Calculated properties

At the DFT-r2SCAN level, Pt3Au2 (R-3m) (+3% shear strain between [11-20] and [0001]) (remark: without LO-TO splitting) shows a highest zone-center phonon frequency of 167 cm-1. According to DFT-PBEsol, Sb4S5Te (C2/m, no. 12) (remark: without LO-TO splitting) has a highest zone-center phonon frequency of 335 cm-1. According to DFT-r2SCAN, KNaYScTe4 (P2/m) (remark: without LO-TO splitting) has a highest zone-center phonon frequency of 217 cm-1. At the DFT-PBEsol level, HgNi2FeN (P4/mmm, no. 123) (lattice fixed to that of FeNi2ZnN) (remark: without LO-TO splitting) shows a highest zone-center phonon frequency of 664 cm-1. At the DFT-PBEsol level, Cs2AgAuTiS4 (C222) (remark: without LO-TO splitting) shows a highest zone-center phonon frequency of 404 cm-1. According to Stillinger-Weber (force field), Cd5SSe3Te (R3m) (-1.2% uniaxial strain along [11-20]) (remark: without LO-TO splitting) has a highest zone-center phonon frequency of 354 cm-1. According to DFT-HSE06, Al2VTa (P4/mmm, no. 123) (remark: without LO-TO splitting) has a highest zone-center phonon frequency of 331 cm-1. At the DFT-r2SCAN level, Ba2GeS4 (P2_1/m, no. 11) (remark: without LO-TO splitting) shows a highest zone-center phonon frequency of 406 cm-1. According to DFT-r2SCAN, LaTiNO2 (I212121) (remark: without LO-TO splitting) has a highest zone-center phonon frequency of 859 cm-1. At the MACE-MPA-0 (machine-learned potential) level, SnRh3 (Pm-3m, no. 221) (remark: without LO-TO splitting) shows a highest zone-center phonon frequency of 194 cm-1. According to DFT-PBEsol, AlTlZnSe3Te (P1, no. 1) (remark: without LO-TO splitting) has a highest zone-center phonon frequency of 346 cm-1. According to DFT-r2SCAN, InAuI4 (I-4, no. 82) (remark: without LO-TO splitting) has a highest zone-center phonon frequency of 174 cm-1. At the DFT-r2SCAN level, HgZn2STe2 (Imm2, no. 44) (lattice fixed to that of Cd2HgSTe2) (remark: without LO-TO splitting) shows a highest zone-center phonon frequency of 202 cm-1. According to DFT (LDA), AlAu2La (R-3m, no. 166) (remark: without LO-TO splitting) has a highest zone-center phonon frequency of 277 cm-1. At the DFT-HSE06 level, Al4Ni (R-3m, no. 166) (remark: without LO-TO splitting) shows a highest zone-center phonon frequency of 362 cm-1. According to DFT-r2SCAN, RhFe2Ta (I4/mmm, no. 139) (remark: without LO-TO splitting) has a highest zone-center phonon frequency of 276 cm-1. At the MACE-MPA-0 (machine-learned potential) level, D022 Al3Ta (under biaxial strain of -1% in the (001) plane) (remark: without LO-TO splitting) shows a highest zone-center phonon frequency of 386 cm-1. At the HISS level, Sr3SSe2 (P-3m1) (+0.5% uniaxial strain along [1-100]) (remark: without LO-TO splitting) shows a highest zone-center phonon frequency of 239 cm-1. According to DFT-PBEsol, NiB2 (Pmmn, no. 59) (remark: without LO-TO splitting) has a highest zone-center phonon frequency of 885 cm-1. According to HSE12s, RuVGe (P-6m2, no. 187) (remark: without LO-TO splitting) has a highest zone-center phonon frequency of 300 cm-1. According to HISS+SOC, AlAgPdHf (F-43m, no. 216) (remark: without LO-TO splitting) has a highest zone-center phonon frequency of 228 cm-1. At the MACE-MPA-0+D3(BJ) (machine-learned potential) level, TaZrScO6 (P4_2nm, no. 102) (+2.4% biaxial strain in (001), no Poisson relaxation) (remark: without LO-TO splitting) shows a highest zone-center phonon frequency of 762 cm-1. At the SOGGA level, gamma-CuI (F-43m) (remark: without LO-TO splitting) shows a highest zone-center phonon frequency of 151 cm-1. In the lab, CuI (F-43m) shows a highest zone-centre phonon of 133 cm⁻¹ (single crystal, 80 K, Raman). At the DFT-PBEsol level, Al3Ga4Sb7 (R3m, no. 160) (remark: without LO-TO splitting) shows a highest zone-center phonon frequency of 325 cm-1.